{"formula": "InIr2Ca2", "sg": "C2/c", "xc": "r²SCAN", "formation energy per atom [eV atom⁻¹]": -0.53}
{"formula": "Li2GeTeO6", "sg": "R3", "xc": "DD-r²SCANH with spin-orbit coupling", "DD-r²SCANH direct–fundamental gap difference E_g,dir − E_g [eV]": 0.20}
{"formula": "Lu2O2Te", "sg": "I4/mmm", "xc": "r²SCAN", "formation energy per atom [eV atom⁻¹]": -3.15}
{"formula": "inverse spinel NiFe2O4", "sg": "Imma", "lab value": "NiFe2O4 (cubic, Fd-3m): formation enthalpy -1077 kJ/mol", "xc": "r²SCAN+U", "formation energy per atom [eV atom⁻¹]": -1.48}
{"formula": "VCo3", "sg": "Pm-3m", "lab value": "VCo3 (P6/mmm): volume 11.21 Å³/atom (diffraction)", "xc": "r²SCAN", "volume [Å³ per atom]": 10.8}
{"formula": "Al4Ni15Sb", "sg": "P4/mmm", "xc": "r²SCAN", "formation energy per atom [eV atom⁻¹]": -0.36}
{"formula": "Li7Si2", "sg": "P-3m1", "xc": "HSE", "volume [Å³ per atom]": 14.6}
{"formula": "full-Heusler MnNi2Ge", "xc": "r²SCAN+rVV10", "largest local moment [μ_B]": 3.65, "spontaneous magnetization [T]": 1.06, "abs(P(E_F)) [%]": 21, "magnetic energy difference ΔE = E_other − E_FM (lowest-energy other order) [meV per magnetic atom]": 83}
{"formula": "SnNiLi", "sg": "P6_3/mmc", "xc": "r²SCAN", "computed E_g [eV]": 0.00}
{"formula": "EuLiF3", "sg": "Pm-3m", "xc": "PBE0", "PBE0 band gap [eV]": 4.28}
{"formula": "YO2H2F", "sg": "P2_1/m", "xc": "r²SCAN+rVV10", "volume [Å³ per atom]": 9.4}
{"formula": "Mn3W2B5", "sg": "Amm2", "xc": "r²SCAN", "volume [Å³ per atom]": 9.4}
{"formula": "chromium monogermanide", "sg": "P2_13", "xc": "r²SCAN", "largest local moment [μ_B]": 2.66, "spontaneous magnetization [T]": 0.00, "abs(P(E_F)) [%]": 0.0, "magnetic energy difference ΔE = E_other − E_FM (lowest-energy other order) [meV per magnetic atom]": -82}
{"formula": "rhodium(III) oxide hydroxide", "sg": "Pmn2_1", "xc": "r²SCAN", "theoretical density [g/cm^3]": 6.84}
{"formula": "cesium bisulfide", "sg": "P4/nmm", "xc": "r²SCAN", "theoretical density [g/cm^3]": 3.43, "energy above the convex hull of competing phases [meV per atom]": 18, "energy of cohesion [eV atom⁻¹]": 2.91}
{"formula": "Gd4N2Se2S", "sg": "C2/m", "xc": "r²SCAN+rVV10", "largest local moment [μ_B]": 6.84, "spontaneous magnetization [T]": 0.00, "magnetic energy difference ΔE = E_other − E_FM (lowest-energy other order) [meV per magnetic atom]": -5}
{"formula": "UGeSe", "sg": "I4/mmm", "lab value": "ordered moment 0.3 μB (UGeTe type, for U)", "xc": "r²SCAN", "largest local moment [μ_B]": 2.22, "spontaneous magnetization [T]": 0.00, "abs(P(E_F)) [%]": 0.0, "magnetic energy difference ΔE = E_other − E_FM (lowest-energy other order) [meV per magnetic atom]": -7}
{"formula": "Tc3Nb3K2Te6", "sg": "P-6", "xc": "PET-MAD, harmonic, on a structure that the potential relaxed and DFT didn't", "lowest zone-center optical phonon frequency (MLIP, imaginary shown as negative) [cm^-1]": 35, "highest Γ-point phonon frequency without LO-TO splitting (machine-learning potential) [cm^-1]": 294, "phonon ω_min over cell-doubling q (ML potential, < 0 if imaginary) [cm^-1]": 18, "MLIP minimum phonon frequency ω_min (negative if imaginary, otherwise 0) [cm^-1]": 0, "MLIP maximum phonon frequency [cm^-1]": 305, "MLIP-predicted mean phonon wavenumber [cm^-1]": 128}
{"formula": "Zr4NaS8", "sg": "P-3m1", "case": "spin-unpolarized", "xc": "GGA-PBE", "theoretical density [g/cm^3]": 3.20, "energy of cohesion [eV atom⁻¹]": 5.46, "DOS(E_F) [per eV per atom]": 0.38}
{"formula": "BiNaSe2", "sg": "R-3m", "xc": "HSE", "computed E_g [eV]": 1.70}
{"formula": "RbBePS4", "sg": "I-4", "xc": "r²SCAN+rVV10", "theoretical density [g/cm^3]": 2.53, "energy above the convex hull of competing phases [meV per atom]": -1, "energy of cohesion [eV atom⁻¹]": 3.88}
{"formula": "AlHSe", "sg": "P2_1/m", "xc": "r²SCAN+rVV10", "net spin moment [μB per atom]": 0.00}
{"formula": "BeNi2NaAs", "sg": "P4/nmm", "xc": "r²SCAN+rVV10", "remark": "the magnetic order is undecided", "largest local moment [μ_B]": 0.29, "spontaneous magnetization [T]": 0.00, "abs(P(E_F)) [%]": 0.0, "magnetic energy difference ΔE = E_other − E_FM (lowest-energy other order) [meV per magnetic atom]": -2}
{"formula": "Zr3CaSe6Cl2", "sg": "R-3m", "xc": "HSE", "computed smallest valence-to-conduction band separation at the same k-point [eV]": 1.88}
{"formula": "FeLiS2", "sg": "P1", "xc": "r²SCAN", "largest local moment [μ_B]": 3.50, "spontaneous magnetization [T]": 0.00, "magnetic energy difference ΔE = E_other − E_FM (lowest-energy other order) [meV per magnetic atom]": -393}
{"formula": "Mn5Si3", "sg": "P6_3/mcm", "lab value": "ordered moment 2.3 μB (for Mn, the largest of the sites' moments)", "xc": "GGA-PBEsol", "largest local moment [μ_B]": 1.45, "spontaneous magnetization [T]": 0.04, "abs(P(E_F)) [%]": 13, "magnetic energy difference ΔE = E_other − E_FM (lowest-energy other order) [meV per magnetic atom]": -10}
{"formula": "TlK2H3S3", "sg": "R3", "xc": "r²SCAN", "volume [Å³ per atom]": 23.1}
{"formula": "KBaY(BO3)2", "sg": "R3m", "xc": "r²SCAN", "formation energy per atom [eV atom⁻¹]": -3.05}
{"formula": "Ti2SBr4", "sg": "Cm", "xc": "r²SCAN+rVV10", "largest local moment [μ_B]": 0.80, "spontaneous magnetization [T]": 0.00, "magnetic energy difference ΔE = E_other − E_FM (lowest-energy other order) [meV per magnetic atom]": -1}
{"formula": "Mn3CoH5", "sg": "C2/c", "xc": "r²SCAN", "volume [Å³ per atom]": 7.7}
{"formula": "Zr2CuZn3", "sg": "P6/mmm", "xc": "GGA-PBE", "theoretical density [g/cm^3]": 7.24, "energy above the convex hull of competing phases [meV per atom]": 27, "energy of cohesion [eV atom⁻¹]": 3.46, "DOS(E_F) [per eV per atom]": 0.94}
{"formula": "PdNiF4", "sg": "I-4m2", "xc": "r²SCAN+U", "largest local moment [μ_B]": 1.75, "spontaneous magnetization [T]": 0.00, "magnetic energy difference ΔE = E_other − E_FM (lowest-energy other order) [meV per magnetic atom]": -70}